Calculated properties

[WC] intermetallic Nb₄Ni₃ (P6/mmm, no. 191): computed E_gap = 0.00 eV
[LDA+U] VO2 (Fmm2), on the lattice of TaO2: magnetic moment = 0.34 μB/atom
[mBEEF] uranium cadmium oxide (UCdO₄) (R3̄m, no. 166), +4.5% biaxial strain in the (0001) plane: directional harmonic mean hole mass ⟨1/m_h*⟩⁻¹ = 2.282 m_e, E(ε) − E(0) = 24.81 meV atom⁻¹, mean biaxial stress (tension positive) = 6.479 GPa
[HSE03+SOC] intermetallic Rh₃Ni₃Ru₂Al₈ (P4/mmm, no. 123), P4/mmm order with 83% unlike pairs: computed E_gap = 0.00 eV
[HSE06] intermetallic V₂Ru (P3̄m1, no. 164): bulk elastic modulus = 272 GPa
[CAM-B3LYP] yttrium indium aluminum nitride (YIn₂AlN₄) (I4/mmm, no. 139): computed E_gap = 3.85 eV
[GW (G0W0 from HSE06)] CdLiPS₄ (I4̄, no. 82): computed E_gap = 4.91 eV
[r2SCAN] BaPbHgO2Cl2 (Cm): shear modulus (VRH average) = 14.65 GPa, isotropic Young's modulus in the Voigt–Reuss–Hill (VRH) scheme = 38.70 GPa, Poisson's ratio (Hill) = 0.321, aggregate compressional wave velocity V_P = 2.920 km/s, isotropic aggregate V_S = 1.500 km/s
[r2SCAN] Y2Pt5P2 (P4/mmm): density ρ = 13.23 g/cm3, average nearest-neighbour interatomic distance = 2.558 Å, lattice parameter along the a axis = 4.161 Å, lattice constant c = 8.809 Å, mean first-shell distance at the Pt site = 2.779 Å
[TM] intermetallic AgAu₂InSn₂ (P4̄m2, no. 115): average volume per atom = 22.6 A^3/atom
[vdW-DF-cx] PbFBr (Cmcm, no. 63): computed E_g (direct) = 2.950 eV
[PBEsol+D3] sulfur (P1̄, no. 2): CBM effective mass = 1.04 m_e
[HSE06] HfScIr2 (Pm-3m): density of states N(E) averaged over approximately E_F ± 0.4 eV = 0.583 states/eV per atom
[PBEsol] GeSi₂O₆ (C222, no. 21), -0.8% biaxial strain in the (001) plane: E(ε) − E(0) = 0.732 meV atom⁻¹, mean biaxial stress (tension positive) = -0.870 GPa
[r2SCAN] intermetallic Nb₁₀Pb₇ (P3̄1m, no. 162), -2.4% biaxial strain in the (0001) plane: average volume per atom = 20.9 A^3/atom
[PET-MAD-S 1.6 (machine-learned potential)] CdTiSeO6 (P-31c): average volume per atom = 11.4 A^3/atom
[r2SCAN] stannite Cu2ZnSiS4 (I-42m): directional harmonic mean hole mass ⟨1/m_h*⟩⁻¹ = 0.607 m_e
[PBEsol] intermetallic NiPt₂AgAl₄ (Pmmm, no. 47): density ρ = 9.826 g/cm3, average nearest-neighbour interatomic distance = 2.597 Å, lattice parameter along the a axis = 3.034 Å, cell length b = 5.936 Å, lattice constant c = 6.236 Å, average Ni-site bond length (8 nearest neighbors) = 2.560 Å
[PET-OMAD-S+D3(BJ) (machine-learned potential)] BiSeBr (P63mc): average volume per atom = 28.9 A^3/atom
[SevenNet-0 (machine-learned potential)] Y2FeCoGe4 (C2), C2 order (remark: doubtful: the cells may differ in a second way, such as a distortion that only some of them made, so their differences needn't come from the stated change): energy relative to the ordered Amm2 structure = 2.583 meV atom⁻¹
[HSE06+D3] C17H15NO4 (P1): lattice parameter along the a axis = 6.178 Å, cell length b = 7.642 Å, lattice constant c = 8.021 Å, density ρ = 1.405 g/cm3, average nearest-neighbour interatomic distance = 1.122 Å, shortest O nearest-neighbour distance = 0.974 Å; vs experiment: a = 6.472, b = 7.728, c = 7.996 Å (single crystal, 293.15 K, single-crystal X-ray diffraction, on the paper's own axes)
[PBEsol] A15 AuV₃, +0.5% uniaxial strain along [001]: density of states N(E) averaged over approximately E_F ± 0.2 eV = 1.763 states/eV per atom, E(ε) − E(0) = 0.299 meV atom⁻¹, longitudinal stress in uniaxial tension (+) or compression (−) = 1.509 GPa
[SevenNet-l3i5 (machine-learned potential)] Li₂RbBrCl₂ (Immm, no. 71): wavenumber of the lowest-lying optical phonon at the Brillouin zone centre (negative if imaginary) = -95.36 cm-1
[r2SCAN] Ga₃InAs₃Sb (R3m, no. 160): lattice parameter along the a axis = 4.158 Å, lattice constant c = 41.20 Å, density ρ = 5.415 g/cm3, average nearest-neighbour interatomic distance = 2.519 Å